Calculated properties

In the lab, Sc2O3 (Ia-3) shows a highest zone-centre phonon of 669 cm⁻¹ (powder, Raman). Within DFT-r2SCAN, rhombohedral scandia (Sc2O3) (R-3c) (remark: without LO-TO splitting) is found to have an ω_max(Γ) of 649 cm⁻¹. Experimentally, unstrained BeO (bromellite, P63mc) has a highest zone-centre phonon of 1097 cm⁻¹ (Raman). Within DFT-PBE, cubic beryllia (BeO) (F-43m) (+0.8% biaxial strain in the (111) plane) (remark: without LO-TO splitting) is found to have an ω_max(Γ) of 691 cm⁻¹.